Pb2SeTe (space group P4/mmm), +1.5% uniaxial strain along [110]; PET-OMAD-S (machine-learned potential); E_strain: 2.445 meV/atom; uniaxial tensile stress (negative in compression): 1.631 GPa
Te2W, sheet, +0.8% uniaxial strain in its plane, at right angles to a shortest lattice vector; PBE (remark: without LO-TO splitting); highest optical phonon frequency at Γ: 236 cm^-1
alpha-GeTe (space group R3m), +3% biaxial strain in the (0001) plane; PBE (remark: without LO-TO splitting); highest optical phonon frequency at Γ: 119 cm^-1 [observed: unstrained GeTe (R3m): highest zone-centre phonon 123 cm⁻¹ (Raman)]
La2ScTiO6 (space group P4/mmm), at 4 GPa; RPBE; density of states N(E) averaged over approximately E_F ± 0.2 eV: 0.387 states/eV per atom; spin polarization near the Fermi level: 34.97 %
CdPbSe2 (space group P4mm), at 2 GPa; rVV10; volume: 27.1 Å³/atom
3R-GaSe, +1% biaxial strain in the (0001) plane; PBE+D3(BJ); lowest zone-center optical phonon frequency (negative if imaginary): 55.13 cm^-1
NiAs-type BaO (space group P63/mmc), -1% biaxial strain in the (0001) plane; PBE+D3(BJ); E_strain: 2.245 meV/atom; average in-plane stress (σ_xx + σ_yy)/2 (tensile > 0): -1.646 GPa
Al2Co (space group Fddd); PET-OMat-S (machine-learned potential) (remark: without LO-TO splitting); highest optical phonon frequency at Γ: 400 cm^-1
α-quartz O2Si (space group P3_221); MACE-MPA-0 (machine-learned potential); energy relative to the C2/c phase: 6.62 meV/atom
Ruddlesden-Popper F7K3Mn2; PBE+U; volume: 16.5 Å³/atom
CaNdCrO4 (space group C2/m); PBE+U; lattice parameter a: 11.95 angstrom; cell parameter along the b axis: 5.435 angstrom; lattice parameter c: 5.600 angstrom; β angle of the conventional unit cell: 90.40 degrees
SSeSn, sheet, +0.75% biaxial strain in its plane; RPBE; ionisation energy: 6.25 eV
ordered RbAuI1.5Cl1.5 (space group Fmm2); PET-MAD-S 1.6+D3(BJ) (machine-learned potential); volume: 33.9 Å³/atom
Fe3Ni5Zn2 (space group P4/mmm), -1.5% biaxial strain in the (001) plane; PET-OMat-S (machine-learned potential); volume: 11.4 Å³/atom
Li2MnNbO4 (space group Imma), +0.75% biaxial strain in the (010) plane; PBE; lattice parameter a: 5.913 angstrom; cell parameter along the b axis: 6.125 angstrom; lattice parameter c: 9.025 angstrom; ρ: 4.587 g/cm^3; average nearest-neighbor distance: 2.086 angstrom; shortest O–neighbor distance in the first coordination shell: 2.013 angstrom
tetragonal Ru2Si3 (space group P-4c2), +0.75% biaxial strain in the (001) plane; PBEsol; calculated minimum direct energy gap: 0.325 eV [observed: unstrained Ru2Si3 (tetragonal (high-temperature), P-4c2): band gap 0.44 eV (high-temperature phase, from resistivity, resistivity vs temperature)]
TmAg2In (space group Fm-3m); PW91; net magnetic moment μ: 0.34 μB/atom
Bi2CaPb (space group P4/mmm); PET-OMat-S (machine-learned potential); Voigt–Reuss–Hill shear modulus: 9.59 GPa; VRH Young's modulus: 26.55 GPa; second-order elastic constant C11: 45.40 GPa; second-order elastic constant C12: 34.66 GPa; second-order elastic constant C13: 33.99 GPa; second-order elastic constant C33: 48.56 GPa
Cu2Se4SnZn (space group I-42m); r²SCAN; calculated E_g: 0.00 eV [observed: Cu2Se4SnZn (tetragonal (kesterite or stannite), I-4): band gap 0.95 eV (300 K, spectroscopic ellipsometry)]
MgPbSn (space group Fmmm), on the lattice of AgPbSn; LDA (VWN); calculated E_g: 0.00 eV
CdOSeZn (space group I2_12_12_1); PBEsol (remark: without LO-TO splitting); highest optical phonon frequency at Γ: 483 cm^-1
GeHfN8Si4 (space group Pm), +2.25% uniaxial strain along [010], other dimensions held; PBEsol; E_strain: 7.468 meV/atom; uniaxial tensile stress (negative in compression): 9.049 GPa
ordered Mg0.5Zn0.5SnO3 (space group Pm), +1.5% uniaxial strain along [010], other dimensions held; PBEsol; calculated E_g: 0.38 eV
CdFe5O8 (space group I-4m2); PBE+U; volume: 11.8 Å³/atom
CdPbSe3Sn (space group I4mm); PBEsol; lattice parameter a: 4.209 angstrom; lattice parameter c: 17.56 angstrom; ρ: 7.210 g/cm^3; average nearest-neighbor distance: 2.798 angstrom; shortest Cd–neighbor distance in the first coordination shell: 2.741 angstrom; longest center-to-vertex distance in the Cd coordination polyhedron: 2.977 angstrom
orthorhombic CaCl2 (space group Pnnm); PBEsol; ε_s: 7.2 [observed: static permittivity 10.5 (deformed rutile)]
CHfNTi (space group R3m), +3% uniaxial strain along [0001]; r²SCAN; density of states N(E) averaged over approximately E_F ± 0.2 eV: 0.301 states/eV per atom; mean Fermi velocity ⟨v_F⟩: 6.700 10⁵ m/s; E_strain: 13.64 meV/atom; uniaxial tensile stress (negative in compression): 13.28 GPa
GdO3Sc (space group P3m1); MACE-MPA-0 (machine-learned potential); second-order elastic constant C11: 222.0 GPa; second-order elastic constant C12: 142.7 GPa; second-order elastic constant C13: 92.61 GPa; second-order elastic constant C33: 161.9 GPa; second-order elastic constant C44: 70.04 GPa
ordered Cd0.2Zn0.8S (space group I-4m2); PBE; lowest zone-center optical phonon frequency (negative if imaginary): 34.14 cm^-1
AsBrW, sheet, -0.5% biaxial strain in its plane; rev-vdW-DF2; E_strain: 0.484 meV/atom; mean normal membrane stress (tension positive): -0.593 N/m
CoO2, sheet, +3.2% uniaxial strain in its plane, at right angles to a shortest lattice vector; HSE06; largest atomic spin magnetic moment: 1.119 μ_B
AlB5P6 (space group Amm2), at 1 GPa; PBE+D3(BJ); volume: 15.8 Å³/atom